How well do first-principles methods describe Sr2Mn2O5 (Pbam)?

### Néel temperature
| source | value | notes |
|---|---|---|
| experiment | 375 K | by neutron diffraction, on a powder |
| r2SCAN+U+rVV10 fit to orders, Monte Carlo | 361 K | calculated |
| DFT-r2SCAN | 375 K | calculated |
| r2SCAN+U fit to orders, Monte Carlo | 336 K | calculated |

### Volume
| source | value | notes |
|---|---|---|
| experiment | 12.58 Å³/atom | diffraction |
| DFT-r2SCAN | 12.46 Å³/atom | calculated |
| r2SCAN+U+rVV10 | 12.44 Å³/atom | calculated |
| DFT-PBE | 12.7 Å³/atom | calculated |
| DFT-HSE06 | 12.53 Å³/atom | calculated |
| PBE+U | 13.26 Å³/atom | calculated |
| r2SCAN+U | 12.6 Å³/atom | calculated |
| r2SCAN+rVV10 | 12.3 Å³/atom | calculated |
| r2SCANh | 12.44 Å³/atom | calculated |